DFT-r2SCAN gives a neutral Cu-on-Cr antisite defect in CuCrS$_2$ (copper chromium disulfide) in R3m, rhombohedral (28-atom supercell) (remark: doubtful: the moment doesn't fit the electron count, so bands are partly filled on this k-mesh) a total magnetization of the cell of 16.15 Bohr magnetons and a highest spin moment of any atom of 2.962 Bohr magnetons.

PBE+D3(BJ) gives an ultrathin sheet of In$_2$SeS in R3m, rhombohedral (1L nanosheet) (remark: doubtful) a conduction band minimum below the vacuum level of 4.56 eV.

DFT-PBE gives a (010)-oriented film of BeNi$_3$Al$_2$ (~12 Å thick ({110} of the parent cubic lattice), outermost Al replaced by Si) a near-Fermi-level density of states (DOS, window half-width ≈ 0.2 eV) of 0.480 states/eV per atom.

DFT-PBE predicts that AlBAs$_2$(1 1 0) surface in C2/m, monoclinic (d$_{slab}$ = 7.0 Å) has a surface energy of 0.90 J/m2.

DFT-PBEsol gives the neutral H interstitial in ZrTi$_2$N$_3$ in I4/mmm, tetragonal (30-atom supercell) a maximum displacement of a host atom from its unrelaxed position of 0.148 Å.

DFT-r2SCAN gives PtNiGe$_2$(1 0 0) surface in Pmn2$_1$, orthorhombic (d$_{slab}$ = 5.4 Å) a computed E$_g$ of 0.00 eV.

DFT-PBE predicts that Hf$_3$Ge$_2$(1 0 0) surface in P4/mbm, tetragonal (d$_{slab}$ = 10.6 Å) (remark: doubtful: it includes the strain energy of another functional's geometry) has a surface energy of 2.17 J/m2.

DFT-HSE06 gives a sheet of SnGeS2Se2 in Pm (3 layers) (remark: doubtful) a conduction band minimum below the vacuum level of 5.22 eV.

DFT (LDA) gives pyrite-type palladium diselenide (remark: doubtful: it includes the strain energy of another functional's geometry) a ΔE$_f$ of -0.31 eV/atom.

DFT-PBEsol predicts that ReCoSi$_2$(0 0 1) surface in P2$_1$, monoclinic (d$_{slab}$ = 9.3 Å) has a mean nearest-neighbour distance of 2.341 Å, a separation of the film's two opposite outermost atomic planes of 7.785 Å and a minimum nearest-neighbour distance of 2.245 Å.

PET-MAD-S 1.6+D3(BJ) (machine-learned potential) predicts that MgZn$_4$S$_4$Se in R3m, rhombohedral has a bulk modulus B$_0$ of 70 GPa.

DFT-PBEsol gives In$_2$NAs in R3m, rhombohedral a near-Fermi-level density of states (DOS, window half-width ≈ 0.4 eV) of 0.191 states/eV per atom.

vdW-DF-C09 predicts that NbSTe in R3m, rhombohedral has a ΔE$_f$ of -0.86 eV/atom.

DFT-PBE predicts that a neutral Nb-on-Ta antisite defect in Li$_2$TaNbO$_6$ in R3, rhombohedral (40-atom supercell) has an average nearest-neighbor outward relaxation at the defect site of 0.000 Å and a maximum displacement of a host atom from its unrelaxed position of 0.028 Å.

SevenNet-l3i5 (machine-learned potential) predicts that rutile germanium dioxide in P4$_2$/mnm, tetragonal has an atomic volume of 9.7 Å3/atom. In experiments on it, the volume is 9.26 Å³/atom (diffraction).

DFT-PBE gives CoNiSi$_2$(1 1 0) surface in Pmm2, orthorhombic (d$_{slab}$ = 6.5 Å) a total magnetic moment per atom of 0.00 Bohr magnetons per atom.

vdW-DF2 gives InGaN$_2$(0 1 0) surface in Cm, monoclinic (d$_{slab}$ = 6.7 Å) a conduction band minimum below the vacuum level of 4.84 eV.

PET-OMAD-S (machine-learned potential) gives Hg$_4$Te$_3$Se in P-43m, cubic a ΔE$_f$ of -0.14 eV/atom.

DFT-PBE predicts that delta-NbNi$_3$(1 0 0) surface (d$_{slab}$ = 6.4 Å) has a near-Fermi-level density of states (DOS, window half-width ≈ 0.2 eV) of 0.523 states/eV per atom.

DFT-r2SCAN predicts that orthorhombic nickel germanide(0 0 1) surface (d$_{slab}$ = 8.8 Å) has a near-Fermi-level density of states (DOS, window half-width ≈ 0.2 eV) of 0.439 states/eV per atom.

mBJ gives a neutral Sb-on-Ga antisite defect (site 2 of 3) in GaAlSb$_2$ in Pm, monoclinic (24-atom supercell) a computed gap between the highest occupied and lowest unoccupied levels of 0.000 eV.

SevenNet-l3i5 (machine-learned potential) gives KTiS$_2$(11-20) surface in R-3m, rhombohedral (d$_{slab}$ = 5.5 Å) a surface energy of 0.34 J/m2.

SevenNet-l3i5 (machine-learned potential) predicts that Na$_3$TaSb$_2$O$_9$ in P-3m1, trigonal has a θ$_D$ from the mean sound velocity of 618.4 K.

SevenNet-0 (machine-learned potential) gives CaI$_2$ (calcium iodide) in Pnnm, orthorhombic an atomic volume of 42.9 Å3/atom.

SevenNet-0 (machine-learned potential) predicts that W$_2$MoSi$_6$(1 0 0) surface in C2/m, monoclinic (d$_{slab}$ = 11.8 Å) has a surface energy of 1.74 J/m2.

DFT-PBE predicts that the neutral H interstitial in HfTiN$_2$ in P4/mmm, tetragonal (32-atom simulation cell, with respect to the elemental phases) has a formation energy of 1.84 eV.

DFT-HSE06 predicts that Al$_3$PAs$_2$ in P3m1, trigonal has a computed maximum bandgap in the neighbourhood of the Fermi energy of 2.076 eV and a computed gap between the highest occupied and lowest unoccupied levels of 2.076 eV.

DFT-PBE gives PtCu(11-20) surface in P-6m2, hexagonal (d$_{slab}$ = 5.5 Å) a mean nearest-neighbour distance of 2.563 Å, a separation of the film's two opposite outermost atomic planes of 4.023 Å and a minimum nearest-neighbour distance of 2.528 Å.

DFT-PBEsol predicts that an ultrathin sheet of Bi$_4$TeS$_5$ has a ΔE$_f$ of -0.30 eV/atom.

DFT-PBE gives the (100) surface of Sr2HfTiO6 in I4/m (8.5 Å film) a conduction band minimum below the vacuum level of 3.14 eV.

DFT-r2SCAN predicts that an ultrathin sheet of ZrSnS$_2$Se$_2$ has a conduction band minimum below the vacuum level of 6.29 eV.

DFT-PBEsol predicts that the (11-20) surface of Pb4SnSe4Te in R3m (6.5 Å film) has an ionization potential (IP) of 4.47 eV.